| Formula | Space group | System | Method | Result | expt. |
|---|---|---|---|---|---|
| Co2Ni2PdPt | Imm2, orthorhombic | - | PET-OMat-S (machine-learned potential) | V/N 12.5 Å3/atom | - |
| AsTiZr | I4/mmm, tetragonal | under 15 GPa | rMS-RPBEl | V/N 16.2 Å3/atom | - |
| As2CaIrRu | I-4m2, tetragonal | - | r²SCAN | ΔEf -0.71 eV atom⁻¹ | - |
| CaNPtSi | P4/nmm, tetragonal | - | r²SCAN | intrinsic resistivity at 300 K 34.4 μΩ cm | - |
| NaKTe | F-43m | - | GGA-PBEsol | V/N 38.4 Å3/atom | NaKTe (Pnma): volume 33.78 Å³/atom (diffraction) |
| AlGaO8V2 | Cm, monoclinic | - | EV93 | orientationally averaged electronic relative permittivity εr,∞ 5.101; mean long-wavelength refractive index 2.259 | - |
| N4Nb3Ta | Cm, monoclinic | - | r²SCAN | electron band mass 0.50 m_e | - |
| NiAs-type CuSn | - | - | SCAN | ΔEf -0.02 eV atom⁻¹ | - |